Simulation summary

| formula | space group | system | method | remark | result | experiment |
|---|---|---|---|---|---|---|
| nickel arsenide (NiAs2) | Fm-3m | [110] axis strained uniaxially by +0.5% | MACE-MPA-0 (machine-learned potential) | without LO-TO splitting | top zone-centre optical mode 136 cm^-1 | - |
| In2SeS | R3m | at 4 GPa | PBE+D3(BJ) | - | atomic volume 25.0 Å3/atom | - |
| ordered Mg0.25Zn0.75O | Cc | -3% (001) biaxial strain, out-of-plane dimension fixed | r²SCAN | - | calculated band gap E_g 1.94 eV | Mg0.25Zn0.75O (alloy, wurtzite, P63mc): band gap = 3.8 eV (film, 300 K, optical absorption) |
| MgW | Cmmm | +1.5% biaxial strain in the (001) plane | GGA-PBEsol | - | density of states N(E) averaged over approximately E_F ± 0.2 eV 0.548 states/eV per atom; Fermi-surface average of v_F 4.928 10⁵ m/s; energy relative to the unstrained structure 8.763 meV per atom; mean in-plane normal stress in the tension-positive convention 5.679 GPa | - |
| β-Li3AsO4 | - | - | GGA-PBEsol | - | maximum first-shell As–neighbour separation r_max 1.725 Å | - |
| potassium tantalum niobium oxide (K2TaNbO6) | Fm-3m | - | GGA-PBEsol | - | atomic volume 12.6 Å3/atom | - |
| Pt3Se4Te2 | P3m1 | -2% isotropic strain within the (0001) plane | rev-vdW-DF2 | - | out-of-plane strain ε_⊥ for the (0001) orientation 3.170 % | - |
| vanadium manganese silicide (V3Mn3Si2) | Pm | - | GGA-PBE | - | density of states N(E) averaged over approximately E_F ± 0.2 eV 0.854 states/eV per atom | - |
| 6H-SiC | P6_3mc | P63mc configuration 1 prior to optimization | r2SCAN+D3(BJ) | - | atomic volume 10.2 Å3/atom | volume = 10.36 Å³/atom (6-layer polytype, diffraction) |
| Sn4C3Ge | P3m1 | uniaxial [1-100] strain of +2%, laterally clamped | DFT-LDA | - | density of states N(E) averaged over approximately E_F ± 0.2 eV 0.217 states/eV per atom | - |
| SiSn | I-4m2 | at 4 GPa | GGA-PBEsol | - | density of states N(E) averaged over approximately E_F ± 0.2 eV 0.386 states/eV per atom; Fermi-surface average of v_F 12.70 10⁵ m/s | - |
| ordered Sn0.5Ge0.5 | Pmma | strained +2.25% in shear between [100] and [010] | GGA-PBE | doubtful | density of states N(E) averaged over approximately E_F ± 0.2 eV 0.117 states/eV per atom | - |
| yttrium tantalum niobium oxide (Y2TaNbO8) | C2 | - | r²SCAN | doubtful: it includes the strain energy of another functional's geometry | formation energy -3.51 eV per atom | - |
| Hf3Ge3N8 | R3 | - | GGA-PBE | - | electron band mass 0.32 m_0 | - |
| barium mercury zinc oxide (Ba2HgZnO4) | P4/mmm | +1% isotropic strain within the (001) plane | MACE-MPA-0 (machine-learned potential) | - | energy relative to the unstrained structure 1.560 meV per atom; mean in-plane normal stress in the tension-positive convention 1.264 GPa | - |
| magnesium cadmium zinc selenide (Mg2CdZn3Se6) | P3m1 | +1% (11-20) biaxial strain, out-of-plane dimension fixed | PBE0@PBE | - | calculated band gap E_g 2.69 eV | - |